Simulation summary

PET-OMAD-S (machine-learned potential) gives WC-type NbN (remark: without LO-TO splitting) a highest optical phonon frequency at Γ of 540 1/cm.
GGA-PBE predicts that B4 ZnO (under an applied pressure of 2 GPa) has an atomic volume of 12 Å³ per atom. Measurements on ZnO (P63mc) at ambient pressure find a volume of 11.80 Å³/atom (diffraction).